First-principles data

[DFT-PBEsol] Mo3Fe3AlGe (Pm): mean density of states in a window of roughly ±0.2 eV centred on E_F = 0.827 states/eV per atom, spin polarization around the Fermi energy = -4.14 %, largest single-site spin moment (m_max) = 2.157 Bohr magnetons
[RPBE] Sr2TiBiO6 (No. 225) (remark: doubtful: it includes the strain energy of another functional's geometry): formation energy = -2.25 eV/atom
[PET-MAD-S 1.6 (machine-learned potential)] MgZn (No. 187), under biaxial strain of +1.5% in the (0001) plane, other dimensions fixed: energy difference ΔE with respect to the unstrained lattice = 2.820 meV atom⁻¹, mean biaxial stress (tension positive) = 1.622 GPa
[DFT-PBEsol] MgZnSnSe4 (No. 39): crystal density = 4.712 g/cm3, average nearest-neighbour interatomic distance = 2.496 Å, a-axis lattice constant = 8.162 Å, unit cell dimension b = 8.108 Å, lattice constant c = 11.17 Å
[DFT (r2SCAN)] potassium germanium triiodide (No. 221): crystal density = 4.043 g/cm3, average nearest-neighbour interatomic distance = 3.178 Å, a-axis lattice constant = 5.870 Å, average K-site bond length (12 nearest neighbors) = 4.151 Å
[SevenNet-l3i5 (machine-learned potential)] BaPI (Cc): formation energy = -0.79 eV/atom
[EAM (force field)] Cu5Pt3 (No. 187): lowest zone-centre optic mode frequency (negative when imaginary) = -46.16 cm⁻¹
[PET-OMat-S (machine-learned potential)] magnesium germanium diphosphide (No. 33): formation energy = -0.33 eV/atom
[DFT-PBE] γ-nickel: bulk modulus = 195 GPa [experiment: bulk modulus = 183 GPa (polycrystal, 293 K)]
[DFT (LDA)] CuSnO2 (No. 99): mean density of states in a window of roughly ±0.2 eV centred on E_F = 0.454 states/eV per atom, average Fermi velocity = 3.226 10⁵ m/s
[CHGNet 0.3.0 (machine-learned potential)] Sr2HfSnO6 (P4/mmm), at 1.5 GPa: atomic volume = 13.9 A^3/atom
[SevenNet-0 (machine-learned potential)] TaCdSe2 (P-6m2): bulk modulus = 55 GPa
[DFT (LDA)] thorium disilicide (No. 139) (remark: doubtful): mean density of states in a window of roughly ±0.2 eV centred on E_F = 0.686 states/eV per atom
[PET-OMat-S (machine-learned potential)] diamond cubic elemental tin: Vickers hardness predicted by an empirical model = 2.653 GPa, polycrystalline P-wave velocity = 3.271 km s⁻¹, transverse wave speed c_T in a polycrystalline solid = 1.812 km s⁻¹, elastic-constant Debye temperature T_D = 180.6 K [experiment: Debye temperature = 210 K (gray); Sn (I41/amd): Vickers hardness = 0.05 GPa, longitudinal speed of sound = 3300 m/s (293 K), transverse speed of sound = 1.7 km/s (isotropic)]
[DFT-PBEsol] cadmium dichloride (No. 58), at the lattice parameters of CaCl2: total (electronic + ionic) dielectric constant = 16.6
[DFT-PBEsol] CsHgBr3 (No. 194): crystal density = 5.513 g/cm3, average nearest-neighbour interatomic distance = 3.015 Å, a-axis lattice constant = 7.635 Å, lattice constant c = 6.841 Å, min. NN distance for Hg = 2.814 Å
[MACE-MPA-0 (machine-learned potential)] MgCdZnO3 (No. 8), at p = 8 GPa: atomic volume = 12.8 A^3/atom
[DFT (r2SCAN)] B2 HfCo (remark: not the ground state): C12 = 92.66 GPa, C44 = 82.30 GPa, Poisson's ratio (Hill) = 0.265, polycrystalline P-wave velocity = 4.632 km s⁻¹, transverse wave speed c_T in a polycrystalline solid = 2.621 km s⁻¹, elastic-constant Debye temperature T_D = 345.8 K
[DFT (LDA)] Pb2Ge3Si7 (No. 8): mean density of states in a window of roughly ±0.4 eV centred on E_F = 0.210 states/eV per atom
[DFT-PBEsol] Li4Mg (C2/m), -1.5% biaxial strain in the (001) plane: atomic volume = 19.7 A^3/atom
[PET-MAD-S 1.6 (machine-learned potential)] HfTiNb2N4 (No. 25): formation energy = -1.57 eV/atom
[vdW-DF-cx] Y2CdS4 thiospinel: m_e* = 0.22 m₀
[PBE+D3(BJ)] Ga2SeS, isolated sheet (remark: doubtful): conduction band minimum below the vacuum level = 3.94 eV
[DFT-PBE] TlNbCGe (R3m): atomic volume = 21.7 A^3/atom
[MACE-MPA-0 (machine-learned potential)] Cd4As2Se (P-6m2): G_Hill = 11.12 GPa, Hill-averaged Young's modulus = 30.44 GPa, C11 = 58.55 GPa, C12 = 40.06 GPa, C13 = 18.71 GPa, C33 = 75.07 GPa
[DFT-PBEsol] wurtzite BeTe (P63mc), +1.5% uniaxial strain along [11-20], other dimensions held (remark: without LO-TO splitting): highest phonon wavenumber at q = 0 (without LO–TO splitting) = 503 cm⁻¹ [experiment: BeTe (F-43m): highest zone-centre phonon = 461 cm⁻¹ (film, Raman scattering)]
[DFT (LDA)] niobium(IV) selenide, isolated sheet, +0.5% equibiaxial in-plane strain: work function = 5.84 eV
[optB88-vdW] IrSi2 (No. 225), uniaxial strain ∥ [001]: +2.4%: mean density of states in a window of roughly ±0.2 eV centred on E_F = 0.375 states/eV per atom, average Fermi velocity = 7.371 10⁵ m/s, energy difference ΔE with respect to the unstrained lattice = 0.880 meV atom⁻¹, uniaxial normal stress (compression negative) = 0.843 GPa
[DFT (r2SCAN)] ZrTi2N3 (C2/m), Immm order: atomic volume = 10.5 A^3/atom
[MACE-MPA-0 (machine-learned potential)] MnFeCo2Ni4 (No. 25), uniaxial strain ∥ [100]: -2%: energy difference ΔE with respect to the unstrained lattice = 1.866 meV atom⁻¹, uniaxial normal stress (compression negative) = -2.624 GPa
[MS2] W2CrO9 (Cmmm) (remark: doubtful: it includes the strain energy of another functional's geometry): formation energy = -1.79 eV/atom
[PET-OMat-S+D3(BJ) (machine-learned potential)] HfZrSe4 (No. 12): atomic volume = 24.3 A^3/atom